First-principles data

According to vdW-DF-cx, Rb2MnFeC6N6 [Fm-3m] (on the lattice of Cs2MnFeC6N6) (remark: doubtful: a control may not isolate what it is meant to, or may not be quite as described) has a calculated E_gap of 0.00 eV.
According to LDA, CrAu3 [#221] (+1% equibiaxial strain in (001)) has a calculated E_gap of 0.00 eV.
According to LDA, VCuZn2 [P4/mmm] (remark: not the ground state) has a calculated E_gap of 0.00 eV.
According to HISS, scandium monobismuthide [#166] (keeping the AmBi lattice) has a calculated E_gap of 0.00 eV.
According to GW (G0W0 from r2SCAN), Mo2VReTe8 [Imm2] (-1% biaxial strain in the (010) plane) has a calculated E_gap of 0.97 eV.
According to HSE06, Zr3Ni4Ge2Si2 [#71] (+3% biaxial (010) strain at constant perpendicular cell length) has a calculated E_gap of 0.00 eV.
According to r²SCAN, Ca2AgCuS2F2 [#115] has a calculated E_gap of 1.75 eV.
At the PBEsol level, HfSn3S7Se [#160] (-2.4% equibiaxial strain in (0001)) shows a calculated E_gap of 0.31 eV.
At the BEEF-vdW level, In5GaP4Sb2 [#25] shows a calculated E_gap of 0.00 eV.
At the HSE06 level, Rb2MgIBr3 [Immm] (at 4.5 GPa) shows a calculated E_gap of 4.74 eV.
According to ωB97X, NiZnC4N4 [P42/mcm] (at 6 GPa) has a calculated E_gap of 10.10 eV.
According to HSE06, LaCu2BiO2Te2 [#35] (atomic ordering with P4mm symmetry) has a calculated E_gap of 0.67 eV.
At the r²SCAN level, MgSiO3 post-perovskite [Cmcm] (at 3 GPa) shows a calculated E_gap of 6.19 eV. In experiments on MgSiO3 (enstatite, Pbca) at ambient pressure, the band gap is 8.8 eV (300 K, normal-incidence specular reflectance).
According to r2SCAN+rVV10, TaCoIr [#194] has a calculated E_gap of 0.00 eV.
According to LDA, Rb4HfTe4 [#121] has a calculated E_gap of 1.87 eV.
According to HSE06, Y5Sn3N8 [#166] has a calculated E_gap of 0.00 eV.
At the WC level, LaY2RhPd2Al3 [#38] (+1.5% [001] uniaxial strain) shows a calculated E_gap of 0.00 eV.
At the DD-r2SCANH level, BaSeCl [Immm] shows a calculated E_gap of 3.28 eV.
According to PBE0, CdHg3STe3 [#38] (+2% biaxial (001) strain at constant perpendicular cell length) has a calculated E_gap of 0.65 eV.
According to HSE06, Pd4In3Sn2 [#12] has a calculated E_gap of 0.00 eV.
At the DSH level, Sr2SiS4 [Ama2] shows a calculated E_gap of 5.17 eV. As measured, Sr2SiS4 (P21/m) has an optical gap of 4.35 eV (roughly, the onset of absorption, at an unstated temperature, by diffuse reflectance, on a powder).
According to vdW-DF2, ZnRhTe [#216] has a calculated E_gap of 0.00 eV.
At the HSE06 level, ScTa2In4 [I4/mmm] shows a calculated E_gap of 0.00 eV.
At the vdW-DF level, Zn2SnSiO6 [#146] (keeping the Zn2SnGeO6 lattice) shows a calculated E_gap of 0.93 eV.
According to BEEF-vdW, Nb6FeRh [#200] has a calculated E_gap of 0.00 eV.
At the PBEsol level, Nb6AlSb [Pm-3] (on the lattice of Nb6AlGa) shows a calculated E_gap of 0.00 eV.
According to HSE06, CeCu2Pb2 [#139] has a calculated E_gap of 0.00 eV.
At the PBEsol+SOC level, VFe [P4/mmm] shows a calculated E_gap of 0.00 eV.
At the HSE06 level, NaBrF6 [#166] shows a calculated E_gap of 5.10 eV.
According to HSE06+D3, paraelectric thiourea (thiocarbamide) (pressure: 4 GPa) has a calculated E_gap of 4.21 eV.
According to HSE06, Ag4Pb [#166] has a calculated E_gap of 0.00 eV.
According to LDA, Pd2CuAl [P4/mmm] (on the lattice of Pd2CuIn) has a calculated E_gap of 0.00 eV.